DFT results

Lu2BiPO8 (C2) / r²SCAN / lowest optical phonon at the zone centre (negative if imaginary): 89.25 cm⁻¹ / mean electronic relative permittivity: 4.338 / long-wavelength refractive index (mean over directions): 2.083
AlB2N2P (I-4m2) / r²SCAN / formation energy: -0.73 eV/atom
ordered In₀.₅GaAl₀.₅NAs (#8) / SevenNet-0 (machine-learned potential) (remark: doubtful: it relaxed to a cell whose proportions differ from the given one's by over 8%) / lowest optical phonon at the zone centre (negative if imaginary): 50.93 cm⁻¹
LuTaO₄ (#36), in the unit cell of LaTaO₄ / r²SCAN (remark: without LO-TO splitting) / highest zone-center phonon frequency: 878 cm-1
ordered LaIn₀.₅Ga₀.₅ (#123) / HSE / formation energy: -0.63 eV/atom
Ta₃RuCd₂ (#123) / PBEsol+SOC / calculated band gap: 0.00 eV
TiRu5Si4 (P4/mmm) / PET-OMat-S (machine-learned potential) / formation energy: -0.65 eV/atom
YScIn₆ (#123) / MACE-MPA-0 (machine-learned potential) (remark: without LO-TO splitting) / highest zone-center phonon frequency: 163 cm-1
Y₂RuTe (#166) / r²SCAN / density of states within about 0.2 eV of the Fermi level: 0.455 states/eV per atom
Ni₃Au₃Pd₂ (#21) / HSE / density of states within about 0.4 eV of the Fermi level: 0.253 states/eV per atom / spin polarisation near the Fermi level: -8.39 % / highest zone-centre vibration of the computed cell: 199.3 cm⁻¹ / largest spin moment on one atom: 1.031 μB
Ba₂Cu₃AgO₄ (#12), uniaxially strained by +2% along [010], zero transverse strain / GGA-PBEsol / static dielectric constant: 17.9
cubic CdS (#216) / MACE-MPA-0 (machine-learned potential) / formation energy: -0.65 eV/atom; vs observed: formation enthalpy = -148 kJ/mol (give or take 0.022, at 298 K, by oxide melt solution calorimetry)